First-principles data

DFT (PBEsol) run on iridium tribromide (IrBr3), 2D slab finished: lattice constant a = 6.353 Å, mean nearest-neighbour distance = 2.476 Å, out-of-plane distance between the outermost atoms = 2.742 Å
DFT (PBE) run on Cr2LaBO6 in R32 (remark: not the ground state) finished: magnetization M = 0.6 μB/atom
MACE-MPA-0 (machine-learned potential) run on Zr2N2O in Pnma finished: mean atomic volume = 12 A^3/atom
SevenNet-l3i5 (machine-learned potential) run on Sn4Si3C in P3m1 finished: Hill shear modulus = 24.91 GPa, Hill Young's modulus EH = 65.16 GPa, stiffness matrix element C11 = 87.33 GPa, stiffness matrix element C12 = 40.23 GPa, stiffness matrix element C13 = 35.81 GPa, stiffness matrix element C33 = 112.5 GPa
MACE-MPA-0 (machine-learned potential) run on iron rhodium nitride (Fe3RhN) in Pm-3m, under biaxial strain of +1.6% in the (111) plane, other dimensions fixed finished: strain energy per atom = 6.470 meV/atom, ⟨σ∥⟩ (tension positive) = 5.595 GPa
MACE-MPA-0 (machine-learned potential) run on WRe3Se3Te5 in P3m1 (remark: doubtful: it includes the strain energy of another functional's geometry) finished: E_form = 0.0 eV atom⁻¹
DFT-LDA run on rutile titanium(IV) oxide in P42/mnm, (001)-plane biaxial strain: +3% (remark: doubtful) finished: conduction-band effective mass = 0.81 m_e; vs lab value: unstrained TiO2 (anatase, I41/amd): electron mass 1 m_e (single crystal)
GW (G0W0 from PBE) run on rhombohedral germanium(II) telluride finished: computed minimum vertical band gap = 1.007 eV
DFT (PBEsol) run on RhCoAl2 intermetallic in P4/mmm, under uniaxial strain of -1.5% in the [100] direction finished: DOS within ~0.2 eV of EF = 0.377 states/eV per atom, average Fermi velocity = 3.689 10⁵ m/s
DFT (PBE) run on TiHfSrBaO6 in F-43m, under biaxial strain of +3.6% in the (110) plane, other dimensions fixed finished: mean nearest-neighbour distance = 2.218 Å, d_min(O–first shell) = 2.025 Å, longest center-to-vertex distance in the O coordination polyhedron = 2.145 Å
LAK run on lead hafnium ruthenium oxide (Pb2HfRuO6) in C2/m finished: DOS within ~0.2 eV of EF = 0.267 states/eV per atom, spin polarisation in the vicinity of the Fermi level = -100 %, largest atomic spin magnetic moment = 1.427 Bohr magnetons
SevenNet-0 (machine-learned potential) run on barium sodium ruthenium oxide (Ba2NaRuO6) in Fm-3m finished: lowest q = 0 optical phonon frequency ν_opt (minus sign if imaginary) = -34.41 cm-1
PET-OMat-S (machine-learned potential) run on CoAgCu intermetallic in P3m1 (remark: not the ground state) finished: mean atomic volume = 14 A^3/atom
HSE06@PBE run on caesium hexafluorobismuthate (CsBiF6) in R-3 finished: computed band gap = 5.1 eV
r2SCAN meta-GGA run on rubidium hydroxide (RbOH) in P21/m, (010)-plane biaxial strain: -0.75% finished: harmonic average of the effective mass of holes over crystal directions = 1.998 m_e
DFT (PBEsol) run on titanium tantalum silicide (TiTaSi4) in F222, under uniaxial strain of +4.5% in the [100] direction finished: DOS within ~0.2 eV of EF = 0.256 states/eV per atom, strain energy per atom = 28.55 meV/atom, stress along the uniaxial loading direction (positive for tension) = 13.72 GPa
DFT-LDA run on GeSi2 in I-4m2, (001)-plane biaxial strain: -0.5% (remark: without LO-TO splitting) finished: ω_max(Γ) = 484 cm-1
RPBE run on La2CdSn intermetallic in Amm2 finished: DOS within ~0.2 eV of EF = 1.347 states/eV per atom, average Fermi velocity = 1.801 10⁵ m/s
MACE-MPA-0 (machine-learned potential) run on Fe3CoPd4Ni4 intermetallic in Pmm2, (001)-plane biaxial strain: +1.6% finished: strain energy per atom = 4.727 meV/atom, ⟨σ∥⟩ (tension positive) = 3.537 GPa
GW (G0W0 from PBE) run on SnGeSe2 in Pmc21 finished: computed band gap = 0.9 eV
rigid-ion Morse (force field) run on lithium metaaluminate (LiAlO2) in P63/mmc finished: mean atomic volume = 10 A^3/atom; vs lab value: LiAlO2 (P41212): volume 10.43 Å³/atom (345 K, diffraction)
GW (G0W0 from PBE) run on gallium aluminum nitride (GaAl3N4) in P-4m2, 20 GPa finished: computed minimum vertical band gap = 4.839 eV; vs lab value: Al0.75Ga0.25N (alloy, wurtzite, P63mc): band gap 5.25 eV (film, 300 K, deep-UV photoluminescence)
DFT (PBEsol) run on GaLiSSe, 2D slab (remark: doubtful) finished: electron affinity (EA) = 5.2 eV
PET-OMat-S (machine-learned potential) run on W2SSe3, 2D slab, biaxially strained in plane by +0.5% finished: strain energy per atom = 0.612 meV/atom, avg. in-plane σ2D (tension > 0) = 0.605 N/m
SevenNet-0 (machine-learned potential) run on PdCo3Si8 in R-3m, at 7.5 GPa finished: mean atomic volume = 13 A^3/atom
rVV10 run on nickel diiodide (NiI2) in C2/m, under uniaxial strain of -0.8% in the [100] direction finished: longest center-to-vertex distance in the I coordination polyhedron = 2.773 Å, average transverse strain = 0.225 %
SCAN run on hafnium tantalum oxide (HfTa3O8) in Immm, 3 GPa finished: DOS within ~0.4 eV of EF = 0.303 states/eV per atom
r2SCAN meta-GGA run on NaAsSe2 in R-3m (remark: doubtful) finished: harmonic average of the effective mass of holes over crystal directions = 0.884 m_e
PET-OMat-S (machine-learned potential) run on Co2MoAl intermetallic in Fm-3m finished: bulk modulus K = 179 GPa
PET-OMat-S (machine-learned potential) run on Ti2S3O in Amm2, under uniaxial strain of +0.8% in the [010] direction finished: strain energy per atom = 0.669 meV/atom, stress along the uniaxial loading direction (positive for tension) = 1.521 GPa
HSE06@PBE run on ZnPbGeSe4 in I-4 finished: computed band gap = 1.1 eV
DFT (PBE) run on elpasolite caesium lithium yttrium chloride in Fm-3m, under uniaxial strain of -0.8% in the [001] direction finished: mean atomic volume = 30 A^3/atom; vs lab value: unstrained Cs2LiYCl6 (Fm-3m): volume 28.82 Å³/atom (diffraction)